formula	space group	system	functional	remark	result	measured
HfNbN2	C2/m	(010) surface, 6.1 Å film	r²SCAN	doubtful: it includes the strain energy of another functional's geometry	specific surface energy 2.5 J m-2	-
Cd2HgS2Te	P3m1	(11-20) surface, 4.3 Å film	PBEsol	-	specific surface energy 0.2 J m-2	-
α-cristobalite SiO₂	-	neutral silicon monovacancy, 24 atoms/cell	PBEsol	-	net μ_spin per cell 4 μB; largest local magnetic moment (spin contribution) 0.727 μB	-
cubic double perovskite Ba₂NaOsO₆	-	-	vdW-DF-C09	doubtful	density of states within about 0.4 eV of the Fermi energy 0.404 states/eV per atom; largest local magnetic moment (spin contribution) 0.001 μB	-
GaAlN2	P3m1	-	PBEsol	-	mean atomic volume 11 Å3/atom	-
AuCu3-type YSn3	Pm-3m	neutral Y-on-Sn antisite, 32-atom cell	r²SCAN	-	average outward breathing displacement of the defect's nearest neighbours 0.016 Å; largest displacement of a host atom 0.246 Å	-
GeSiC	C2/m	(010) surface, 6.9 Å film	LDA	doubtful: it includes the strain energy of another functional's geometry	specific surface energy 1.4 J m-2	-
TaW₆	C2/m, No. 12	-	PBEsol	-	lattice parameter a 10.03 Å; b-axis length 3.167 Å; lattice parameter c 7.089 Å; mass per unit volume 19.14 g/cm3; mean nearest-neighbor separation 2.727 Å; angle between the a and c axes of the conventional cell 98.16 degrees	-
Al2InGa5As8	Cm	-	PBE	-	mean atomic volume 24 Å3/atom	-
Hf₄C₃	Fmmm, No. 69	-	PET-OMat-S (machine-learned potential)	-	mean atomic volume 14 Å3/atom	-
SrMg2FeH8	P-3m1	Bi substituting for Mg, 1 in 6	SevenNet-l3i5 (machine-learned potential)	-	substitutional energy 2.3 eV	-
CoP₃	Im3̄, No. 204	iridium-for-cobalt substitution, substituted fraction x = 1/8	PBE	-	lattice parameter a 7.770 Å; average distance from the dopant site to its 6 nearest neighbors 2.330 Å; atomic volume change ΔΩ/Ω0 2.031 %	-
ε-Ti2N	P42/mnm	(100) surface, 5.0 Å film	WC	-	work function Φ 2.6 eV	-
ZnBi	Pbca, No. 61	(001) surface, 8.3-Å-thick slab	LDA	-	CBM depth below vacuum 4.2 eV	-
beta-ZrNI	-	neutral zirconium monovacancy, supercell size: 24 atoms, reference: pure elements	PBE+D3(BJ)	-	ΔEf 9.6 eV	-
TiCoCuAl	Pmm2, No. 25	(110) surface, 4.4-Å-thick slab	r²SCAN	-	specific surface energy 1.7 J m-2	-
InGaAlN₃	P3m1, No. 156	(112̄0) surface, 8.1-Å-thick slab	PET-OMAD-S+D3(BJ) (machine-learned potential)	-	specific surface energy 2.0 J m-2	-
LiGaTe₂	R3m, No. 160	(112̄0) surface, 8.7-Å-thick slab	optB86b-vdW	doubtful: it includes the strain energy of another functional's geometry	specific surface energy 0.3 J m-2	-
WRuO4	Cmmm	-	PBEsol	-	mean atomic volume 11 Å3/atom	-
ordered CaInSb₀.₅As₀.₅	Pm, No. 6	-	PET-OMAD-S (machine-learned potential)	-	largest normal-mode wavenumber at the simulation cell's Brillouin-zone center 202.6 1/cm	-
monoclinic AlNbO4	C2/m	(100) surface, 5.8 Å film	HSE06@PBE	-	calculated minimum vertical band gap 5.841 eV	-
ordered PbSnS₁.₅Se₀.₅	P1, No. 1	neutral lead monovacancy (next to 5 S and 1 Se), 32 atoms/cell	PBEsol	-	average outward breathing displacement of the defect's nearest neighbours 0.103 Å; largest displacement of a host atom 0.172 Å	-
LiIn	Pm3̄m, No. 221	-	SCAN	-	density of states within about 0.4 eV of the Fermi energy 0.286 states/eV per atom	-
CsI	Fm-3m	(001) surface, 11.4 Å film	PBE	-	CBM depth below vacuum 1.4 eV	CsI (Pm-3m): electron affinity = 0.1 eV
Ca₃Au	Pnma, No. 62	-	PET-OMat-S (machine-learned potential)	-	formation energy -0.5 eV/atom	-
ordered BaZr₀.₅Ti₀.₅O₃	P4/mmm, No. 123	-	MACE-MPA-0 (machine-learned potential)	-	formation energy -3.3 eV/atom	-
IrCoGeSi	P2₁, No. 4	(001) surface, 9.5-Å-thick slab	PBE	-	specific surface energy 1.8 J m-2	-
ordered Cd₀.₇₅Zn₀.₂₅Se₀.₅Te₀.₅	P3m1, No. 156	-	r²SCAN	-	lattice parameter a 4.398 Å; lattice parameter c 14.51 Å	-
WN	P6₃/mmc, No. 194	-	PBEsol	-	mean atomic volume 10 Å3/atom	WN (P-6m2): volume = 10.23 Å³/atom (diffraction)
ordered W₀.₇₅Mo₀.₂₅Ge₀.₂₅Si₁.₇₅	Pm, No. 6	aluminum-for-silicon substitution (site 6 of 7), dopant: Al, 14.3%	WC	-	density of states within about 0.4 eV of the Fermi energy 0.250 states/eV per atom	-
wurtzite MgTe	P6₃mc, No. 186	neutral tellurium monovacancy, 36-atom cell, Mg-rich growth conditions	PBE	-	ΔEf 1.9 eV	-
hexagonal delafossite CuScO₂	-	(112̄0) surface, 6.4-Å-thick slab	PBEsol	-	ionization energy 4.4 eV	-